Calculated properties

We ran HSE06+D3(BJ) on Sn4TiS4Se6 in P3m1 and found that its calculated smallest direct gap is 1.165 eV.
When CTiV in P-3m1 (2 + 2 superlattice) is calculated with r2SCAN meta-GGA, the resistivity times mean free path, ρλ (along c) is 16.26 10⁻¹⁶ Ω m².
We ran MACE-MPA-0 (machine-learned potential) on Na3BaCa2P2Sb in Amm2 and found that its bulk modulus is 39 GPa.
When AgHg2AlSe2S2 in Cm is calculated with r2SCAN+SOC, the formation energy is -0.49 eV per atom.
When PbZn2CdSe2Te2 in Cm is calculated with DFT (PBEsol), the mean electronic relative permittivity is 12.51 and the long-wavelength refractive index (mean over directions) is 3.536.
When TiPtS2Te2 in P3m1 (in the SnPtS2Te2 lattice) is calculated with r2SCAN+SOC, the density of states within about 0.2 eV of the Fermi level is 0.737 states/eV per atom.
We ran r2SCAN+D3(BJ) on Ba2LaNbO6 in C2/m (-1% strain applied along the [010] axis) and found that its static dielectric constant is 42.2. Experimentally, unstrained Ba2LaNbO6 (C2/m) has a static permittivity of 45 (Hakki-Coleman resonator).
We ran HISS on Al4N3P in Pm and found that its volume is 12.3 Å³ per atom.